compound, space group, system, theory, result, expt.
MoReSe4, -, "free-standing 2D crystal, ΔL/L0 = +1.6% along the in-plane direction orthogonal to a shortest lattice vector, other dimensions clamped", GGA-PBE, mean nearest-neighbour distance 2.527 angstrom; out-of-plane distance between the outermost atoms 3.552 angstrom; shortest Mo–neighbor distance in the first coordination shell 2.538 angstrom; d_max from Mo to its first coordination shell 2.622 angstrom, -
cubic Ag2O, #224, -, LDA, lowest optical-branch frequency at the BZ center (negative for an imaginary mode) 32.03 cm^-1, -
BiSbSe3, #160, -, vdW-DF-cx, calculated bandgap energy 0.00 eV, -
Mn2NCl, #156, -, PET-OMat-S (machine-learned potential), incompressibility 117 GPa, -
Sc6Cr2CN, Fm-3m, -, GGA-PBE, formation enthalpy -0.32 eV per atom, -
VN, #194, -, PET-OMAD-S (machine-learned potential), volume per atom 8.4 Å3/atom, VN (Fm-3m): volume 8.77 Å³/atom (diffraction)
Hf3TiO8, #121, -, GGA-PBE, formation enthalpy -3.31 eV per atom, -
InVCSn, #156, at 2 GPa, GGA-PBE, volume per atom 19.3 Å3/atom, -